[PBEsol+D3(BJ)] tetragonal Sr4As2O (I4/mmm), La-on-Sr substitution (LaSr) (10-fold site), 1 out of 20 (remark: doubtful: it includes the strain energy of another functional's geometry): substitutional energy = 0.9 eV
[DFT (PBEsol)] rhombohedral SnSiGe2 (R3m), B-on-Si substitution (BSi) (site 2 of 2), 1 out of 8: density of states N(E) averaged over approximately E_F ± 0.4 eV = 0.101 states/eV per atom
[SevenNet-0 (machine-learned potential)] trigonal Al2GaP3 (P3m1), Sn-on-Al substitution (SnAl) (site 2 of 2), 1 out of 8: substitutional energy = 1.2 eV
[DFT (PBE)] rock-salt ScP (Fm-3m), (0 0 1) face, 13.3 Å thick layer: electron work function = 4.4 eV
[r2SCAN meta-GGA] pyrite-type RhTe2: density of states N(E) averaged over approximately E_F ± 0.4 eV = 0.617 states/eV per atom
[SevenNet-0 (machine-learned potential)] LiPt2Sn (P63/mmc), (10-10) surface, 3.9 Å film: surface energy σ = 1.2 J m-2
[DFT (PBE)] Tc2Al (I4/mmm), neutral H interstitial, 27-atom cell, Al-rich (remark: doubtful: it includes the strain energy of another functional's geometry): ΔE_f = 0.7 eV
[DFT (PBEsol)] cubic NbWCo4 (F-43m), vanadium-on-W substitution, 1 out of 4: cell length a = 6.589 Å, ⟨d⟩ from the doped site to its 16 NNs = 2.752 Å, volumetric strain based on volume per atom = -0.527 %
[DFT (PBE)] CoCu (R-3m), (11-20) surface, 3.7 Å film: average distance from each atom to its closest neighbor = 2.376 Å, slab thickness between the outermost nuclei = 2.493 Å, separation of the closest pair of atoms = 2.178 Å
[DFT-LDA] trigonal MgZnO2 (P3m1), N-on-O substitution (NO) (site 4 of 6), x_N = 5.56% (remark: doubtful: the moment doesn't fit the electron count, so bands are partly filled on this k-mesh): computed largest spacing between adjacent energy levels near the Fermi level = 1.225 eV, computed HOMO-LUMO gap = 0.000 eV [lab value: MgZnO2 (alloy, P63mc): band gap = 4.5 eV (film)]
[DFT (PBE)] tetragonal MoCrAl (I4mm), (1 1 0) face, 10.8 Å thick layer (remark: doubtful): density of states N(E) averaged over approximately E_F ± 0.2 eV = 0.859 states/eV per atom
[optB88-vdW] LaNbN2Cl2 (R3m), sheet, 2 layers (remark: doubtful): valence band maximum below the vacuum level = 7.3 eV
[PBE+D3(BJ)] trigonal HfSeTe (P3m1), atomically thin sheet, 3-layer slab: cleavage energy = 0.5 J m-2
[r2SCAN meta-GGA] orthorhombic PdNiSi2 (Pmn21), (0 1 0) face, 10.7 Å thick layer: electron work function = 4.8 eV
[DFT (PBEsol)] orthorhombic HfZrO4 (Pmmm): frequency of the highest optical mode at Γ in the computed cell = 783.4 cm^-1
[DFT (PBE)] hexagonal AgMg3 (P63/mmc): density of states N(E) averaged over approximately E_F ± 0.2 eV = 0.324 states/eV per atom
[PBE0@PBE] trigonal PbCa2F6 (P-3m1), (10-10) face, 13.7 Å thick layer: valence band maximum below the vacuum level = 8.0 eV
[DFT-LDA] 3R-NbSe2 (R3m): avg. Fermi velocity v_F = 2.644 10⁵ m/s
[DFT (PBE)] rhombohedral ScGaO3 (R32): average electron effective mass = 0.45 m0
[DFT (PBE)] rhombohedral PbSnSeTe (R3m), (11-20) face, 8.7 Å thick layer: valence band maximum below the vacuum level = 4.6 eV
[DFT (PBEsol)] tetragonal Cs2FI (P4/mbm), S-on-I substitution (SI), 1 out of 8: substitutional energy = 2.6 eV
[DFT (PBEsol)] rhombohedral In2PAs (R-3m): density of states N(E) averaged over approximately E_F ± 0.2 eV = 0.506 states/eV per atom, avg. Fermi velocity v_F = 7.474 10⁵ m/s
[HSEsol] trigonal Cd6SeS2Te3 (P31m) (remark: doubtful: it includes the strain energy of another functional's geometry): enthalpy of mixing ΔH_mix from the P3m1 end members Cd2STe and Cd2SeTe = -1.092 meV/atom
[DFT (PBEsol)] hexagonal Co3Zn2O8 (P63mc), Cu-on-Zn substitution (CuZn) (4-fold site), 1 out of 4: total spin moment per cell = 7 μB, largest local magnetic moment (spin contribution) = 0.660 μB